Crystal, Space group, System, Functional, Remark, Result, experiment
ordered W0.5Mo0.5O2, P-6m2, -, PBEsol, -, electron effective mass m* 0.64 m₀, -
HgSiN2, Pna21, at 2.5 GPa, PBE+rVV10L, doubtful: it includes the strain energy of another functional's geometry, ΔH relative to I-42d 7.01 meV per atom, -
MoReS3Se, P3m1, -, r2SCAN+SOC, -, computed band gap Eg 0.00 eV, -
CuAu-ordered In0.5Ga0.5Sb, -, -, PBE, -, lowest Γ-point phonon frequency excluding acoustic modes (imaginary reported as negative) 43.54 1/cm, -
CoPdSi2, P2_1, -, optB86b-vdW, -, DOS at the Fermi level 0.440 states/eV per atom, -
Ba2ZnTeO6, Fm-3m, -2% biaxial strain in the (001) plane, PET-OMAD-S (machine-learned potential), without LO-TO splitting, top zone-centre optical mode 689 1/cm, -
ErNbMo4, F-43m, +2% uniaxial deformation along [110], PBEsol, -, V/N 17.8 Å3/atom, -
ordered Mg0.5Zn0.5O, Cm, -, r2SCAN, -, lattice parameter a 21.34 Å; b lattice parameter 3.263 Å; cell length c 5.632 Å; density 4.273 g/cm3; average nearest-neighbor distance 1.967 Å; conventional unit-cell parameter β 105.2 degrees, -
CaMgTe2, P3m1, -, PBEsol, -, lattice parameter a 4.737 Å; cell length c 7.840 Å; density 3.482 g/cm3; average nearest-neighbor distance 2.846 Å; shortest Mg nearest-neighbour distance 2.776 Å; distance from Mg to its farthest first-shell neighbor 2.856 Å, -
rocksalt chromium nitride, -, -, PBE, not the ground state, DOS within ~0.2 eV of EF 1.143 states/eV per atom; average electron speed at the Fermi level 2.146 10⁵ m/s; spin polarisation near the Fermi level 72.23 %; largest single-site spin moment (m_max) 2.447 Bohr magnetons, "ordered moment 2.4 μB (for Cr, in the orthorhombic phase below the Néel point, by neutron diffraction)"
fluorite TiO2, Fm-3m, -, PBE, -, formation energy per atom -2.75 eV/atom, "TiO2 (rutile, P42/mnm): formation enthalpy -944 kJ/mol (298 K)"
NaScNb2O6, P4/mmm, -, MS2, -, DOS within ~0.2 eV of EF 0.503 states/eV per atom, -
RhIrAl2, P4/mmm, -, SevenNet-0 (machine-learned potential), -, lowest Γ-point phonon frequency excluding acoustic modes (imaginary reported as negative) 85.49 1/cm, -
Ge2SbGaTe5, P3m1, -, rev-vdW-DF2, -, V/N 28.3 Å3/atom, -
Rb3NbS4, I-42m, -, MACE-MPA-0+D3(BJ) (machine-learned potential), -, V/N 39.0 Å3/atom, -
AuSn2Sb2, C222, -2.25% uniaxial deformation along [100], PBEsol+D3(BJ), -, DOS within ~0.2 eV of EF 0.474 states/eV per atom, -
InGaO3, R3c, "(11-20) in-plane biaxial strain of +1.6%, no out-of-plane cell relaxation", TASK, -, computed band gap Eg 3.03 eV, "unstrained InGaO3 (β-Ga2O3 type, C2/m): band gap 3.3 eV (approximate)"
ordered CsNbI1.5Br1.5, Amm2, -, HSE06@PBE, -, computed band gap Eg 1.44 eV, -
lithium selenate, Cmcm, -, PBEsol, -, formation energy per atom -1.48 eV/atom, "Li2SeO4 (R-3): formation enthalpy -1127.7 kJ/mol (single crystal, 298.15 K, solution calorimetry)"
CrTiNbN3, P-3m1, -, rSCAN, -, DOS within ~0.4 eV of EF 0.389 states/eV per atom; spin polarisation near the Fermi level -3.19 %; largest single-site spin moment (m_max) 2.536 Bohr magnetons, -
Ga-III, I4/mmm, -, r2SCAN, -, DOS within ~0.2 eV of EF 0.360 states/eV per atom; average electron speed at the Fermi level 16.97 10⁵ m/s; C11 63.17 GPa; C12 51.04 GPa; C13 61.01 GPa; C33 53.10 GPa, -
epsilon-nickel nitride, -, -, PBEsol, -, V/N 9.6 Å3/atom, -
ordered Sc3Mg0.5Cd0.5C, Fm-3m, -, PBE, -, V/N 19.3 Å3/atom, -
ordered In0.5Ga0.5P0.5As0.5, Cm, "(001) in-plane biaxial strain of -2.25%, no out-of-plane cell relaxation", TASK, -, computed band gap Eg 1.43 eV, -
Sc3Ga2N5, Immm, -, PBE, doubtful: it includes the strain energy of another functional's geometry, formation energy per atom -1.11 eV/atom, -
ordered Sc0.75Al0.25N, C2/m, -, PBEsol, doubtful: it includes the strain energy of another functional's geometry, formation energy per atom -1.84 eV/atom, -
SbP4TaO10, Pc, under biaxial strain of -0.5% in the (010) plane, MACE-MPA-0 (machine-learned potential), -, elastic strain energy 0.161 meV per atom; average in-plane stress (σxx + σyy)/2 (tensile > 0) -0.322 GPa, -
Ir7GeSi, P3m1, -, MACE-MPA-0 (machine-learned potential), -, bulk modulus B0 263 GPa, -
W2MoO9, Cmmm, -1.5% uniaxial deformation along [001], PBE, doubtful, electron effective mass m* 0.23 m₀, -
ZrTiSiGe, Pm, +0.8% uniaxial strain along [010], r2SCAN, -, DOS within ~0.4 eV of EF 0.368 states/eV per atom, -
MnFe2Co2, Imm2, -, MEAM (force field), -, lowest Γ-point phonon frequency excluding acoustic modes (imaginary reported as negative) 85.55 1/cm, -
Zr2TiN3, I4/mmm, -, SevenNet-0 (machine-learned potential), -, formation energy per atom -1.70 eV/atom, -